* Ge2N2O in Cc, +1% uniaxial strain along [010]: DFT-PBEsol cell volume per atom 13.5 Å³/atom [measured: unstrained Ge2N2O (Cmc21): volume = 13.68 Å³/atom (diffraction)]
* SrNiO₂ in Cmcm, No. 63, non-spin-polarized: DFT-PBEsol cell volume per atom 13.7 Å³/atom [measured: SrNiO2 (Cmcm): volume = 14.34 Å³/atom (diffraction)]
* Cd₄SSeTe₂ in P3m1, No. 156, -0.75% (0001) biaxial strain: DFT-r2SCAN cell volume per atom 30.8 Å³/atom
* TiRuPd₂Si₈ in P2/m, No. 10, at 4 GPa: DFT-PBEsol cell volume per atom 15.1 Å³/atom
* Al₃PAs₂ in P3m1, No. 156, -1.2% (0001) biaxial strain: PBE+D3(BJ) cell volume per atom 21.6 Å³/atom
* Rb4MnNi2O6 in C2/m: PBE+U cell volume per atom 19.8 Å³/atom
* TaNb₂CO₂ in Cm, No. 8: AM05 cell volume per atom 11.0 Å³/atom
* Cu2ZnSnS4 in I-42m, +2.4% biaxial strain in the (100) plane: LDA+U cell volume per atom 18.9 Å³/atom [measured: unstrained Cu2ZnSnS4 (I-4): volume = 20.02 Å³/atom (293 K, diffraction)]
* Pb₂Sn₂O₅Te in I422, No. 97, at 2 GPa: DFT-r2SCAN cell volume per atom 16.2 Å³/atom
* CoCu₃Al₃ in R3m, No. 160: EAM (force field) (remark: doubtful: it relaxed to a cell whose proportions differ from the given one's by over 8%) cell volume per atom 13.9 Å³/atom
* Mn₂GaAlGe₂ in P4mm, No. 99, -2.4% (110) biaxial strain: DFT-PBEsol cell volume per atom 14.1 Å³/atom
* Hf₃Zr₃Al₂N₂ in Amm2, No. 38, +1.2% (100) biaxial strain: PET-OMat-S (machine-learned potential) cell volume per atom 17.4 Å³/atom
* CuAgIn₅Sn in P4mm, No. 99, at 1.5 GPa: DFT-r2SCAN cell volume per atom 22.1 Å³/atom
* Ni₃Ga₂Sn₂ in Cm, No. 8: SevenNet-l3i5 (machine-learned potential) cell volume per atom 16.4 Å³/atom
* zinc-blende GaN in F-43m: PET-OMAD-S (machine-learned potential) cell volume per atom 11.4 Å³/atom [measured: GaN (P63mc): volume = 11.52 Å³/atom (diffraction)]
* ThP₂ in P4/nmm, No. 129: DFT-r2SCAN cell volume per atom 22.1 Å³/atom